With HSE, we obtain for LaBiAl2O6 [R3] a computed bandgap of 4.70 eV.

Calculations on Al₃B₂Sb₅ [#44] with DFT-LDA yield a computed bandgap of 0.26 eV.

With HSE, we obtain for PdNiAgSn [#119] a computed bandgap of 0.00 eV.

Calculations on Mg5Se4Te [R3m] with HSE yield a computed bandgap of 2.40 eV.

As measured, unstrained MgBi2O6 (P42/mnm) has an optical gap of 1.8 eV (diffuse reflectance). Calculations on trirutile MgBi₂O₆ (+1% (001) biaxial strain) with CAM-B3LYP yield a computed bandgap of 3.98 eV.

In the lab, unstrained SrY2O4 (Pnma) shows a band gap of 6.1 eV (vacuum-ultraviolet reflectance). Calculations on SrY2O4 [Cmcm] (on the lattice of SrSc2O4) with HSE yield a computed bandgap of 4.58 eV.

With BEEF-vdW, we obtain for NiSi₂ [#225] (ε_[110] = +3%, uniaxial) a computed bandgap of 0.00 eV.

With HSE, we obtain for NaLiMgSe₂ [#119] a computed bandgap of 2.77 eV.

Calculations on Mg₃Se₂Te [#44] with OFR2 yield a computed bandgap of 2.39 eV.

Calculations on Ti₅Sn [#65] with HSE yield a computed bandgap of 0.00 eV.

With HSE, we obtain for CaNaSCl [#160] a computed bandgap of 4.27 eV.

With r²SCAN, we obtain for BaCdO₂ [#62] a computed bandgap of 1.47 eV.